First-principles data

- Ag2CaSiS4 in I222, orthorhombic: DFT-r2SCAN atomic volume 21.2 Å³/atom
- Ce2Br3Cl2 in C2/m, monoclinic: r²SCAN+U atomic volume 30.6 Å³/atom
- NiK6Cl8 in Fm-3m, cubic: r²SCAN+U+rVV10 atomic volume 30.5 Å³/atom
- MAX-phase AlCr2C: DFT-r2SCAN atomic volume 11.3 Å³/atom
- Zn2CuPt3Mg3 in P-62m, hexagonal: DFT-r2SCAN atomic volume 14.8 Å³/atom
- Ga5AgY in P4/mmm, tetragonal: DFT-r2SCAN atomic volume 19.4 Å³/atom
- Ce2GeTaN5 in Cmc2_1, orthorhombic: DFT-r2SCAN atomic volume 12.9 Å³/atom
- Pt7Ca10Si3 in P6_3/mcm, hexagonal: DFT-r2SCAN atomic volume 23.0 Å³/atom [experiment: volume = 23.04 Å³/atom (293 K, diffraction)]
- MgPd2Al2 in P4/mbm: DFT-r2SCAN atomic volume 15.6 Å³/atom
- C4H8Br2N4Zn in P21/c: r²SCAN+rVV10 atomic volume 12.3 Å³/atom
- C21H16O in P-1, triclinic: r²SCAN+rVV10 atomic volume 9.3 Å³/atom
- Re2Ho in P6_3/mmc, hexagonal: DFT-r2SCAN atomic volume 18.3 Å³/atom
- AgLi4Cl5 in P3m1, trigonal: DFT-r2SCAN atomic volume 21.6 Å³/atom
- Bi2InSr2 in Cmc2_1, orthorhombic: r²SCAN+rVV10 atomic volume 35.4 Å³/atom
- Sr3Pm2UP6 in C2/m: r²SCAN+rVV10 atomic volume 26.1 Å³/atom
- TaCsSBr4 in C2, monoclinic: r²SCAN+rVV10 atomic volume 32.2 Å³/atom